At the PBEsol level, Pd2Au8InSn (P-1) (-2.25% biaxial strain in the (001) plane, other dimensions held) shows an electronic DOS in a window of about ±0.4 eV centered on the Fermi energy of 0.312 states/eV per atom and an average in-plane normal stress (+ tensile, − compressive) of -8.569 GPa.

According to r²SCAN, the scandium gallium germanide Sc4Ga3Ge (Pmm2) has a formation energy from the elements of -0.77 eV per atom.

At the HSE06 level, the cerium iron carbide CeFeC2 (Cc) shows a calculated minimum direct energy gap of 0.523 eV.

According to rev-vdW-DF2, Ga2S2ClI (Pmm2) has a me* of 0.96 m_e.

At the PET-OMat-S (machine-learned potential) level, Sr2MgPb3 intermetallic (Cm) shows a Hill shear modulus of 12.15 GPa, a Young's modulus (Voigt–Reuss–Hill average) of 31.84 GPa, a Hill-averaged Poisson ratio of 0.310, a polycrystalline longitudinal elastic wave velocity vl of 2.547 km/s, a speed of sound (shear waves, polycrystal) of 1.337 km/s and an elastic Debye temperature θD of 138.2 K.

According to PBEsol, HfSi3C4 (Amm2) has a frequency of the lowest Γ-point optical mode (negative values denote imaginary frequencies) of 130.6 cm⁻¹.

According to G0W0+BSE, TiSi3O8 (Cmmm) has an exciton binding energy (lowest direct state) of 0.764 eV and a real part of the complex refractive index at 589 nm with excitonic effects of 1.999.

According to SG4, Ag2ZnSiS2Te2 (Pm) (remark: doubtful: it includes the strain energy of another functional's geometry) has a relative energy E_rel (reference: Fmm2 ordering) of 2.320 meV/atom.

According to LDA, Pd2Cd intermetallic (P63/mmc) has an electronic DOS in a window of about ±0.2 eV centered on the Fermi energy of 0.342 states/eV per atom.

At the r²SCAN level, hexagonal Ni3In (at 12 gigapascals) shows a ΔV/V of -5.925 %.

At the WC level, B-Ta2O5 (C2/c) shows a cell volume per atom of 11.9 Å³/atom. Experimentally, Ta2O5 (Pmmm) has a volume of 12.73 Å³/atom (diffraction).

According to r²SCAN, the cobalt indium antimonide Co6InSb (P4/mmm) has a largest local magnetic moment (spin contribution) of 1.781 μB.